At the SevenNet-0 (machine-learned potential) level, Sr2ZrSnO6 (P21/c) shows a volume of 14.1 Å³/atom.

According to GGA-PBEsol, AgHF₂ (silver bifluoride) (P6₃/mmc, #194) (+2.4% (0001) biaxial strain) has a volume of 14.0 Å³/atom.

At the MACE-MPA-0 (machine-learned potential) level, MgTiCdGa (Pmmm, #47) (-0.5% (010) biaxial strain) shows a volume of 17.9 Å³/atom.

According to MACE-MPA-0 (machine-learned potential), LiOsI₆ (R3̄m, #166) (pressurized to 1 GPa) has a volume of 40.0 Å³/atom.

According to GGA-PBEsol, InGaO₃ (P6₁, #169) has a volume of 15.8 Å³/atom. Measurements on InGaO3 (P63/mmc) find a volume of 11.42 Å³/atom (diffraction).

At the GGA-PBEsol level, YCuSnS₃ (P2₁/m, #11) (-1.5% (001) biaxial strain) shows a volume of 20.3 Å³/atom.

According to r²SCAN+D4+SOC, Ba₂Cu₆In (P3̄m1, #164) has a volume of 20.0 Å³/atom.

At the r2SCAN meta-GGA level, WTi₂Si₂C₅ (R3m, #160) shows a volume of 12.0 Å³/atom.

At the r2SCAN meta-GGA level, Co₄Cu₃ (I4/mmm, #139) shows a volume of 11.2 Å³/atom.

According to GGA-PBEsol, Ru₄PtGa₅ (P4/mmm, #123) has a volume of 13.6 Å³/atom.

At the MS1 level, USb₂ (uranium diantimonide) (P4/nmm, #129) (remark: doubtful: the cells may be in different spin or electronic states, so their differences needn't come from the stated change) shows a volume of 25.6 Å³/atom. Experiment gives it a volume of 26.59 Å³/atom (diffraction).

According to HSE06+D3(BJ), C4H9NO4Se (Pc) (at 1.5 GPa) has a volume of 9.1 Å³/atom.

According to GGA-PBEsol, Nb3Mo13 (Amm2) has a volume of 15.7 Å³/atom.

At the r2SCAN meta-GGA level, ZrVCu₂Ge₄ (P4mm, #99) shows a volume of 15.2 Å³/atom.

At the MACE-MPA-0 (machine-learned potential) level, Mn₅Ru (Amm2, #38) shows a volume of 11.5 Å³/atom.

According to SevenNet-0+D3(BJ) (machine-learned potential), CdSnO3 (R-3c) (-1% biaxial strain in the (0001) plane) has a volume of 12.5 Å³/atom.

According to r2SCAN meta-GGA, Ba₂ScBiO₆ (Fm3̄m, #225) has a volume of 14.8 Å³/atom.

According to HSE06 hybrid DFT, Ge₂N₂O (Cmc2₁, #36) (uniaxial [100] strain of -1.5%) has a volume of 13.7 Å³/atom. In experiments on unstrained Ge2N2O (Cmc21), the volume is 13.68 Å³/atom (diffraction).

At the r2SCAN meta-GGA level, Cu₅Sn (C2/m, #12) shows a volume of 13.2 Å³/atom.

At the PET-OMat-S (machine-learned potential) level, Cu7Fe (I4/mmm) shows a volume of 11.9 Å³/atom.

At the r²SCAN+SOC level, NbZrW2C4 (P2/m) shows a volume of 11.1 Å³/atom.

According to r2SCAN meta-GGA, PbInAsSe (R3m, #160) has a volume of 33.7 Å³/atom.

According to r2SCAN meta-GGA, Ti₂W₅ (C2/m, #12) (uniaxial [010] strain of +0.8%) has a volume of 16.0 Å³/atom.

At the GGA-PBEsol level, Ge₂Mg₂STe₃ (P4/mmm, #123) shows a volume of 24.1 Å³/atom.